Simulation summary

LiAg2Ge (space group Fm-3m) was studied in LDA (VWN), where its DOS near E_F (about ±0.2 eV) equals 0.245 states/eV per atom and its average v_F equals 10.14 10⁵ m/s.

Within PBEsol, V3GeN (space group Cmcm) (at 7.5 GPa) is found to have a cell volume per atom of 11.2 Å³/atom.

AgCuAu₂Sn₂ (space group #63) was studied in RPBE, where its DOS near E_F (about ±0.4 eV) equals 0.351 states/eV per atom.

TiSiC₂ (space group #186) (-0.8% (112̄0) biaxial strain) was studied in PBE, where its cell volume per atom equals 11.7 Å³/atom.

cubic barium metaplumbate (space group #221) was studied in TPSS (remark: doubtful: it includes the strain energy of another functional's geometry), where its formation enthalpy equals -1.77 eV/atom.

PbSn4SeTe4 (space group I4/mmm) (+2% biaxial strain in the (001) plane) was studied in PBEsol, where its cell volume per atom equals 31.7 Å³/atom.

CdZnSeTe (space group #160) (-1.6% (0001) biaxial strain) was studied in PET-MAD-S 1.6 (machine-learned potential), where its elastic strain energy equals 4.244 meV per atom and its mean biaxial stress (tension positive) equals -1.506 GPa.

Within PBE+U, Ba₄SrV₅O₁₄ (space group #164) is found to have a cell volume per atom of 14.9 Å³/atom.

Zr₅SiN₈ (space group #166) was studied in PBEsol, where its electron effective mass m* equals 0.33 m₀.

Within PBEsol, Hg₆S₃Se₂Te (space group #156) (remark: doubtful: it includes the strain energy of another functional's geometry) is found to have a formation enthalpy of -0.18 eV/atom.

Within vdW-DF-C09, CdZnSe₂ (space group #186) is found to have an electron effective mass m* of 0.08 m₀.

Within PBEsol, Ga₂NP (space group #160) is found to have a cell volume per atom of 15.5 Å³/atom.

GeHf₅N₈ (space group #216) was studied in HSE06@PBE, where its calculated minimum direct band gap equals 1.841 eV.

MgScS₂I (space group #119) (using the MgScSe₂I cell parameters) was studied in LDA (remark: without LO-TO splitting), where its highest Γ-point phonon frequency equals 312 cm-1.

A two-dimensional structure of MoW₃S₂Se₆ (in-plane ε_xx = ε_yy = +1%) was studied in PW91 (remark: doubtful), where its electron affinity χ equals 4.00 eV.

K₄NaCl₅ (space group #71) (under 4 GPa) was studied in PBE, where its relative enthalpy ΔH vs. the I4/m polymorph equals -0.250 meV per atom.

Si₃CGe₂ (space group #156) (-1.5% (0001) biaxial strain) was studied in PBE, where its calculated band gap E_g equals 0.00 eV.

PtPd₂NiSi₄ (space group #6) was studied in PET-OMat-S (machine-learned potential), where its arithmetic mean of the Voigt and Reuss shear moduli equals 58.62 GPa, its E_Hill equals 156.2 GPa, its VRH Poisson's ratio equals 0.332, its polycrystalline P-wave velocity equals 5.292 km/s, its aggregate shear-wave velocity V_S equals 2.653 km/s and its Debye temperature derived from elastic moduli equals 363.9 K.

Within r2SCAN, InCu₃O₂ (space group #51) is found to have a cell length a of 7.080 Å, a length of lattice vector b of 5.774 Å, a c-axis lattice parameter of 4.551 Å, a D_calc of 6.025 g/cm^3, an average nearest-neighbor distance of 1.936 Å and a shortest In–neighbor distance in the first coordination shell of 2.402 Å.

Within LDA, NiCu2Zn (space group P4/mmm) (remark: without LO-TO splitting) is found to have a highest Γ-point phonon frequency of 300 cm-1.

In₄SeS₃ (space group #6) was studied in r²SCAN+D3(BJ) (remark: doubtful: it includes the strain energy of another functional's geometry), where its formation enthalpy equals -0.74 eV/atom.

TiNiSi₂ (space group #123) was studied in SevenNet-l3i5 (machine-learned potential), where its softest optical mode frequency at q = 0 (negative if unstable) equals -85.37 cm-1.

Within PBE, CoPd₂Fe (space group #8) is found to have a magnetic moment of 1.37 μB/atom.

La₄Ti₃O₁₂ (space group #148) was studied in PBEsol, where its harmonic average of the effective mass of holes over crystal directions equals 1.215 m₀.

Within rev-vdW-DF2, Ta₃Ge₄Si₂ (space group #5) (applied [010]–[001] shear of +1.5%) is found to have a DOS near E_F (about ±0.2 eV) of 0.394 states/eV per atom, an elastic strain energy of 1.218 meV per atom and a σ_shear of 1.630 GPa.

Bi₂TiAlO₆ (space group #123) was studied in PBE, where its D_calc equals 8.302 g/cm^3, its average nearest-neighbor distance equals 2.074 Å, its cell length a equals 3.897 Å, its c-axis lattice parameter equals 7.757 Å and its avg. NN distance at the Ti site (6 neighbors) equals 1.963 Å.

Within PW91, tantalum arsenide (space group #216) (remark: doubtful: it includes the strain energy of another functional's geometry) is found to have a ΔE (vs. I41md phase) of 1031 meV per atom.

MnBi₂S₄ (space group #166) was studied in TPSS, where its calculated band gap E_g equals 0.95 eV.

Within LDA, tritungsten carbide (space group #62) is found to have a DOS near E_F (about ±0.4 eV) of 0.457 states/eV per atom.

Within PBEsol, Sn₆PAs₃ (space group #166) is found to have a cell length a of 9.346 Å, a c-axis lattice parameter of 11.66 Å, a D_calc of 5.469 g/cm^3 and an average nearest-neighbor distance of 2.831 Å.

Within PBEsol, NaCl-type zinc telluride (remark: without LO-TO splitting) is found to have a highest Γ-point phonon frequency of 83 cm-1. When ZnTe (F-43m) is measured, the highest zone-centre phonon is 176.8 cm⁻¹ (inelastic neutron scattering at room temperature).

TaNbC2 (space group P-6) (at 4 GPa) was studied in PBE, where its cell length a equals 5.264 Å, its c-axis lattice parameter equals 6.007 Å, its D_calc equals 10.30 g/cm^3, its average nearest-neighbor distance equals 2.159 Å, its shortest Nb–neighbor distance in the first coordination shell equals 2.146 Å and its maximum first-shell bond length around niobium equals 2.192 Å.